MACE-MPA-0 (machine-learned potential) run on AgGaI₄ (No. 82) finished: lowest zone-centre optic mode frequency (negative when imaginary) = 23.68 cm-1
DFT (PBEsol) run on RbKS₅ (No. 8), at 4.5 GPa finished: lowest zone-centre optic mode frequency (negative when imaginary) = 57.04 cm-1
r2SCAN meta-GGA run on NaGaSe₂ (No. 122) finished: lowest zone-centre optic mode frequency (negative when imaginary) = 57.69 cm-1, ε_∞ (isotropic average) = 4.976, orientationally averaged refractive index in the long-wavelength limit = 2.231
MACE-MPA-0 (machine-learned potential) run on Nb₂VAu₂ (No. 139) finished: lowest zone-centre optic mode frequency (negative when imaginary) = 80.70 cm-1
DFT (PBEsol) run on SrSb₂SnO₆ (No. 146), +1.5% uniaxial strain along [0001] finished: lowest zone-centre optic mode frequency (negative when imaginary) = 60.63 cm-1, ε_∞ (isotropic average) = 4.227, orientationally averaged refractive index in the long-wavelength limit = 2.056, n_e − n_o = -0.064
r2SCAN meta-GGA run on Gd3ScO (Pm-3m), +1.2% biaxial strain in the (001) plane (remark: not the ground state) finished: lowest zone-centre optic mode frequency (negative when imaginary) = 85.48 cm-1
HSE06 hybrid DFT run on MoAu3 (R-3m), on the lattice of MoPd3 finished: lowest zone-centre optic mode frequency (negative when imaginary) = 62.75 cm-1
HSE06 hybrid DFT run on Cd₂Fe₃Si (No. 166) finished: lowest zone-centre optic mode frequency (negative when imaginary) = 107.7 cm-1
HSE06 hybrid DFT run on Pd7In (I4/mmm), +2% uniaxial strain along [100] finished: lowest zone-centre optic mode frequency (negative when imaginary) = 89.74 cm-1
PET-OMAD-S (machine-learned potential) run on Zr₃In (No. 194) finished: lowest zone-centre optic mode frequency (negative when imaginary) = 85.27 cm-1
PET-MAD-S 1.6+D3(BJ) (machine-learned potential) run on H₆O₂ICl (No. 160), -1% biaxial strain in the (0001) plane finished: lowest zone-centre optic mode frequency (negative when imaginary) = 68.29 cm-1
PET-OMat-S (machine-learned potential) run on BC8 Si (remark: metallic, and in good metals electrons carry most of the heat; the lattice part leaves out scattering by electrons, so may be too high) finished: lowest zone-centre optic mode frequency (negative when imaginary) = 165.6 cm-1, mean κ_lat (T = 300 K) = 28.57 W/(m K), mean phonon thermal conductivity κ_ph at 300 K, excluding phonon-isotope scattering = 29.30 W/(m K) [measured: thermal conductivity 20 W/(m K) (polycrystal, 300 K, measured total)]
PET-MAD-S 1.6 (machine-learned potential) run on KBaSF (No. 129) finished: lowest zone-centre optic mode frequency (negative when imaginary) = 47.23 cm-1
DFT (PBEsol) run on Ba₂SeF₂ (No. 139) finished: lowest zone-centre optic mode frequency (negative when imaginary) = 74.81 cm-1, ε_∞ (isotropic average) = 4.199, mean κ_lat (T = 300 K) = 3.531 W/(m K), phonon thermal conductivity perpendicular to the c-axis at 300 K = 4.160 W/(m K), κ_L,c(300 K) = 2.273 W/(m K), mean phonon thermal conductivity κ_ph at 300 K, excluding phonon-isotope scattering = 3.564 W/(m K)
HSE06 hybrid DFT run on YNbO₄ (No. 13), -2.4% uniaxial strain along [100] finished: lowest zone-centre optic mode frequency (negative when imaginary) = 130.4 cm-1
r2SCAN meta-GGA run on BaPtZn₂ (No. 166) finished: lowest zone-centre optic mode frequency (negative when imaginary) = 38.91 cm-1